Computed values

## Sc4As3S (No. 65)
HSE06 hybrid DFT results
average volume per atom: 19.7 A^3/atom

## BaSrZn2SiGa (P3m1)
HSE06 hybrid DFT results
average volume per atom: 26.9 A^3/atom

## BaIrSiO6 (No. 149), uniaxial [11-20] strain of +1%
r2SCAN meta-GGA results
average volume per atom: 13.9 A^3/atom

## Fe4AlGaB4 (No. 12)
SevenNet-l3i5 (machine-learned potential) results
average volume per atom: 9.5 A^3/atom

## SrAu2AgZn2 (No. 12)
r2SCAN+D3(BJ) results
average volume per atom: 20.1 A^3/atom

## Ta3NbRe2 (P4/mmm)
HISS results
average volume per atom: 16.7 A^3/atom

## HfTiMn4 (F-43m)
DFT (PBEsol) results
average volume per atom: 12.9 A^3/atom

## ZrCuGe (P-62m)
DFT (PBEsol) results
average volume per atom: 15.8 A^3/atom

## Fr2Tl2I3Br (Pm)
DFT (PBEsol) results
average volume per atom: 47.1 A^3/atom

## NaInSe2 (R3m)
r2SCAN-L results
average volume per atom: 24.6 A^3/atom
experimental value: NaInSe2 (R-3m): volume = 23.79 Å³/atom (diffraction)

## ordered Ga0.8Al0.2N (No. 82)
DFT (PBEsol) results
average volume per atom: 11.2 A^3/atom

## ZnSiN2 (I-42d), at 15 GPa
DFT (PBEsol) results
average volume per atom: 9.6 A^3/atom

## Zn2Al (No. 164)
DFT-LDA results
average volume per atom: 14.4 A^3/atom

## Ba6SrMg2Ca3 (Imm2)
DFT (PBEsol) results
average volume per atom: 44.3 A^3/atom

## Sr2AsI (No. 166), uniaxial [1-100] strain of +1.5%
HSE06 hybrid DFT results
average volume per atom: 36.6 A^3/atom

## YHTeSe (No. 6)
DFT-LDA results
average volume per atom: 25.1 A^3/atom